DFT results

orthorhombic In$_{3}$AlAs$_{2}$Sb$_{2}$ in Fmm2 by PBE -> E$_{f}$ -0.20 eV/atom
cubic Mn (elemental manganese) in Fm$\bar{3}$m, (0 0 1) facet, film thickness 14.0 Å by r2SCAN (remark: doubtful) -> density of states N(E) averaged over approximately E$_{F}$ ± 0.2 eV 1.483 states/eV per atom
trigonal Ga$_{8}$TeSe$_{7}$ in P3m1, neutral missing Ga atom (site 2 of 8), 48-atom cell, chemical potentials of the pure elements by MACE-MPA-0 (machine-learned potential) (remark: doubtful: it includes the strain energy of another functional's geometry) -> formation enthalpy 2.05 eV
antifluorite dilithium telluride(1 1 0) surface, film thickness 11.5 Å by HSE06@PBE -> calculated E$_{g}$ 3.33 eV
cubic ZnMgY$_{4}$Se$_{8}$ in F$\bar{4}$3m by PBEsol -> E$_{f}$ -1.59 eV/atom
trigonal Hg$_{2}$Cd$_{4}$S$_{3}$Se$_{3}$ in P3m1, Ga substituting for Hg (next to 4 S), with 25% gallium by PBEsol (remark: doubtful) -> net spin magnetization integrated over the cell 0.200 μ_B, maximum spin magnetic moment on a single atom 0.096 μ_B
NaGaTe2 (sodium gallium telluride) in I4/mcm by PET-MAD-S 1.6 (machine-learned potential) -> E$_{f}$ -0.74 eV/atom
orthorhombic Al$_{5}$Ti$_{3}$ in Pmmm, neutral missing Al atom (site 2 of 4), 32-atom simulation cell by PBEsol -> density of states N(E) averaged over approximately E$_{F}$ ± 0.4 eV 0.636 states/eV per atom
Zr4Se3S5 in P1 by r2SCAN -> effective mass of electrons 0.76 m_e
CoAl, (110) film, about 8 Å thick, with Pt for the outermost Al by LDA -> net magnetic moment μ 0.56 Bohr magnetons per atom
orthorhombic SnGeO$_{4}$(1 0 0) surface in Cmmm, film thickness 6.5 Å by WC -> IP 8.03 eV
monoclinic Ga$_{2}$TeSe in Cm, Br substituting for Te (site 2 of 3), 1-in-9 replacement by r²SCAN+D3(BJ) -> calculated largest E$_{g}$ near the Fermi energy 1.107 eV, calculated energy gap between occupied and unoccupied states 0.000 eV [measured: GaTe0.5Se0.5 (alloy, monoclinic, C2/m): band gap 1.8 eV (nanostructure, photoluminescence)]